formula & space group & case & theory & remark & result & experimental value \\
\hline
rhombohedral AlInMgO$_4$ & #160 & neutral Al-on-In antisite, 28-atom cell, chemical potentials of the pure elements & LAK & doubtful: it includes the strain energy of another functional's geometry & defect formation energy -2.51 eV & - \\
PtNi2Cu2Al5 & P3m1 & neutral Ni interstitial, 30-atom cell, from the pure elements & DFT-r2SCAN & doubtful: it includes the strain energy of another functional's geometry & defect formation energy -0.85 eV & - \\
C & Fmmm & sheet, 3 layers & r²SCAN+rVV10 & - & work function 4.31 eV & C (P63/mmc): work function = 4.8 eV (film, 7 layers, Kelvin probe force microscopy in ultra-high vacuum) \\
O$_2$Zr & - & (101) film, around 15 Å in thickness & DFT-PBEsol & - & electron affinity 3.21 eV & - \\
trigonal Ge$_5$Si$_2$Sn & #156 & neutral Sn vacancy, 32-site supercell & DFT-PBE & - & density of states within about 0.4 eV of the Fermi level 0.241 states/eV per atom & - \\
tetragonal FeGa$_2$Pt & #123 & (110) surface plane, 8.4 Å thin film & DFT-PBEsol & doubtful & surface energy 1.43 J/m² & - \\
CoNiCu2Al6 & P3m1 & - & EAM (force field) & without LO-TO splitting & top optical phonon 318 cm⁻¹ & - \\
tetragonal V$_2$Zr & #141 & biaxially strained by +2.4% in the (001) plane & DFT-r2SCAN & - & density of states within about 0.4 eV of the Fermi level 1.892 states/eV per atom & - \\